MACE-MPA-0 (machine-learned potential) predicts that YRu3Si2 (P6/mmm) has a formation energy of -0.67 eV/atom. rev-vdW-DF2 predicts that Ge$_2$SbScTe$_5$ (No. 156) (+1.5% biaxial strain in the (0001) plane) has a lattice constant a of 4.277 Å, a lattice constant c of 16.87 Å, a density of 5.902 g/cm³, a mean distance to the nearest neighbour of 2.946 Å, a shortest distance from Te to its first shell of neighbours of 2.899 Å and a longest distance from Te to its first shell of neighbours of 3.273 Å. r²SCAN gives wurtzite CdTe a volume of 35.0 Å³/atom. In the lab, CdTe (F-43m) shows a volume of 34.01 Å³/atom (diffraction). PBE+D3(BJ) predicts that CdI2-type Se$_2$Sn has a volume of 25.5 Å³/atom. In experiments on Se2Sn (P-3m1), the volume is 25.73 Å³/atom (diffraction). PET-OMat-S (machine-learned potential) gives NbSiC2 (P3m1) (remark: without LO-TO splitting) a highest zone-center phonon frequency of 799 cm-1. GGA-PBEsol gives TaWRu (Amm2) a volume of 15.6 Å³/atom. GGA-PBEsol gives Ga$_2$LaMn (No. 123) a lattice constant a of 3.281 Å, a lattice constant c of 7.013 Å, a density of 7.331 g/cm³, a mean distance to the nearest neighbour of 2.789 Å, a shortest distance from Mn to its first shell of neighbours of 2.672 Å and a longest distance from Mn to its first shell of neighbours of 2.672 Å. PET-OMAD-S (machine-learned potential) gives gray antimony (Sb) (-1.5% biaxial strain in the (0001) plane) a lowest optical phonon at the zone centre (negative if imaginary) of 100.1 cm⁻¹. GGA-PBE predicts that BC$_9$V$_{10}$ (No. 156) has a largest spin moment on one atom of 0.000 μB. GGA-PBE predicts that BiSn (No. 225) (+2% uniaxial strain along [110], other dimensions held) has a mean distance to the nearest neighbour of 3.185 Å, a shortest distance from Sn to its first shell of neighbours of 3.185 Å and a longest distance from Sn to its first shell of neighbours of 3.217 Å. GGA-PBEsol predicts that GeO$_2$ (No. 15) has a volume of 15.7 Å³/atom. Experiment gives GeO2 (P42/mnm) a volume of 9.23 Å³/atom (diffraction). PET-MAD-S 1.6 (machine-learned potential) gives a sheet of Sb2Te3 a mean in-plane Young's modulus of the sheet of 44.46 N/m. r²SCAN predicts that La$_2$O$_6$ScTi (No. 123) (at 1.5 GPa) (remark: doubtful) has a net magnetic moment of 0.09 μB/atom. PET-OMat-S (machine-learned potential) gives Ag$_9$In$_2$Sn (No. 164) a volume of 19.1 Å³/atom. AM05 gives MgO (Fm-3m) a mean electron effective mass of 0.34 m_e. GGA-PBEsol predicts that CoRuSi$_2$ (No. 4) has a density of states within about 0.2 eV of the Fermi level of 0.595 states/eV per atom, a spin polarisation near the Fermi level of -12.58 % and a largest spin moment on one atom of 0.558 μB. r²SCAN predicts that CdGaInO$_4$ (No. 160) (remark: doubtful: it includes the strain energy of another functional's geometry) has a formation energy of -1.74 eV/atom. optB88-vdW predicts that AsCu$_6$SbSe$_8$ (No. 38) (+1.5% biaxial strain in the (001) plane) has a density of states within about 0.4 eV of the Fermi level of 0.505 states/eV per atom, an energy relative to the unstrained cell of 1.856 meV/atom and a mean in-plane stress, positive in tension of 0.779 GPa. GGA-PBEsol gives ordered Si$_{0.5}$Sn$_{0.5}$ (No. 8) (remark: doubtful) a density of states within about 0.2 eV of the Fermi level of 0.076 states/eV per atom. r²SCAN predicts that In$_2$O$_6$SiZn (No. 187) has a volume of 11.6 Å³/atom. r²SCAN predicts that As$_2$CdGe (No. 39) (remark: doubtful: it includes the strain energy of another functional's geometry) has an energy relative to the I-42d order of 35.21 meV/atom. MACE-MPA-0 (machine-learned potential) gives CoNi$_3$Si$_8$ (No. 47) a formation energy of -0.40 eV/atom. GGA-PBE gives frohbergite (FeTe$_2$) (+1% uniaxial strain along [010]) an energy relative to the unstrained cell of 1.367 meV/atom and a uniaxial stress, positive in tension of 2.035 GPa. SevenNet-l3i5+D3(BJ) (machine-learned potential) predicts that AlAs$_4$In$_6$Sb$_3$ (No. 44) (+1% biaxial strain in the (001) plane, other dimensions held) has an energy relative to the unstrained cell of 2.032 meV/atom and a mean in-plane stress, positive in tension of 1.043 GPa. GGA-PBEsol predicts that InAl2P3 (P3m1) has a lattice constant a of 3.962 Å, a lattice constant c of 9.718 Å, a density of 3.290 g/cm³ and a mean distance to the nearest neighbour of 2.390 Å. DFT-LDA gives rhombohedral FeF3 (R-3c) (+3% biaxial strain in the (0001) plane) (remark: doubtful: it relaxed to a cell whose proportions differ from the given one's by over 8%) a volume of 12.9 Å³/atom. Experiment gives unstrained FeF3 (R-3c) a volume of 12.98 Å³/atom (diffraction). r²SCAN predicts that NbO$_4$Y (No. 115) (at 15 GPa) has a hole mass (harmonic mean over directions) of 1.341 m_e. vdW-DF2 gives MnCoPtNi (Pmmm) (+4.5% biaxial strain in the (001) plane, other dimensions held) a density of states within about 0.2 eV of the Fermi level of 1.118 states/eV per atom, a mean Fermi velocity of 2.876 10⁵ m/s, a spin polarisation near the Fermi level of -64.22 %, a largest spin moment on one atom of 3.852 μB, an energy relative to the unstrained cell of 41.31 meV/atom and a mean in-plane stress, positive in tension of 9.502 GPa. SevenNet-l3i5 (machine-learned potential) gives CsP4F13 (I-4) (-0.75% uniaxial strain along [001]) an energy relative to the unstrained cell of 0.039 meV/atom and a uniaxial stress, positive in tension of -0.106 GPa. GFN1-xTB (tight binding) predicts that AlB3N4 (Imm2) (at 3 GPa) (remark: doubtful) has a hole mass (harmonic mean over directions) of 1.336 m_e. r²SCAN predicts that rock-salt BrCs has a volume of 49.0 Å³/atom. rVV10 gives In$_8$SSe$_6$W (No. 156) (+2.25% shear strain between [1-100] and [11-20]) a density of states within about 0.4 eV of the Fermi level of 0.321 states/eV per atom, an energy relative to the unstrained cell of 0.565 meV/atom and a shear stress of 0.242 GPa.